Simulation summary

| compound | space group | system | functional | calculated min. direct gap [eV] | experiment |
|---|---|---|---|---|---|
| trigonal ordered In0.5Ga0.5S | P-3m1 | ε_biax = -1.5% in the (0001) plane | LDA | 1.071 | - |
| rhombohedral indium aluminum oxide (InAlO3) | R3m | uniaxial ε_[0001] = +1.6%, ε⊥ = 0 | HSE06@PBE | 3.761 | - |
| tetragonal ordered Hf0.5Ti0.5O2 | P-4m2 | - | HSE06 | 3.889 | - |
| Sr2ZrTiO6 | P4mm | - | HSE03 | 3.626 | - |
| monoclinic ordered Sn0.75Ge0.25O2 | C2/m | ε_[010] = -2.4%, uniaxial | PBEsol | 1.065 | - |
| chalcopyrite In0.5Ga0.5P | I-42d | ε_biax = -1.5% in the (001) plane | PBEsol+D3 | 1.197 | unstrained In0.5Ga0.5P (alloy, F-43m): band gap 1.9 eV (295 K) |
| La2TiO5 | Pnma | - | MS2 | 3.888 | - |
| WSSe | - | nanosheet, isotropic in-plane strain of -1.5% | HSE06 | 2.601 | - |
| 3C-SiC | - | shear strain of +1.5% between the [001] and [110] directions | GW (G₀W₀@LDA) | 5.586 | unstrained SiC (3C, F-43m): smallest direct gap 6.0 eV (298 K) |
| tetragonal ordered Zr0.5Ti0.5O2 | I-4m2 | ε_biax = -2% in the (001) plane | PBEsol | 2.698 | unstrained Zr0.5Ti0.5O2 (alloy, Pbcn): band gap 3.65 eV (diffuse reflectance at room temperature) |
| AgSbCl4 | C2/m | +3% biaxial strain in the (100) plane | LDA (VWN) | 1.406 | - |
| trigonal tungsten molybdenum sulfide (WMo2S6) | P3m1 | - | PBE0@PBE | 2.753 | - |
| monoclinic ordered In0.75Al0.25As | Cm | shear strain of +2.25% between the [001] and [010] directions | SCAN | 0.586 | - |
| KGe2Br5 | I4/mcm | - | HSE06@PBE | 3.056 | - |
| orthorhombic lanthanum aluminum lutetium oxide (LaAlLu2O6) | Amm2 | - | SCAN | 4.085 | - |
| tetragonal ordered Sr0.5Ca0.5TiO3 | I-42m | -3.6% biaxial strain parallel to (001), zero out-of-plane strain | HSE06 | 3.897 | - |
| rhombohedral GaBP2 | R3m | ε_[0001] = -0.5%, uniaxial | rSCAN | 1.405 | - |
| tetragonal sodium silver oxide (NaAgO) | I4/mmm | ε_[001] = -2%, uniaxial | HSE06@PBE | 2.519 | - |
| orthorhombic lithium carbide (LiC) | Immm | ε_biax = +1% in the (001) plane | PBE | 3.652 | - |
| trigonal yttrium aluminum nitride (YAlN2) | P3m1 | - | HSE06@PBE | 3.471 | - |
| tetragonal ordered Ba0.5Sr0.5HfO3 | P4/mmm | ε_biax = -3% in the (110) plane | LDA | 3.474 | - |
| SnGe3Te4 | Cm | - | TPSS | 0.231 | - |
| ZrNI | - | sheet | HSE06@PBE | 3.032 | - |
| 2H-CuAlO2 | P63/mmc | - | HSE06 | 4.025 | - |